First-principles data

Ruddlesden-Popper Sr2TiO4 (I4/mmm); DFT (PBEsol) (remark: without LO-TO splitting); maximum zone-center phonon frequency (no LO-TO splitting): 557 cm-1 [experiment: highest zone-centre phonon 578 cm⁻¹ (powder, Raman)]